Calculated properties

Q: What does PBE give for T2-MgAl₂C₂ (uniaxially strained by +1% along [11-20])?
A: The volume is 11.6 Å³ per atom.
In the lab, unstrained MgAl2C2 (P-3m1) shows a volume of 11.49 Å³/atom (298 K, diffraction).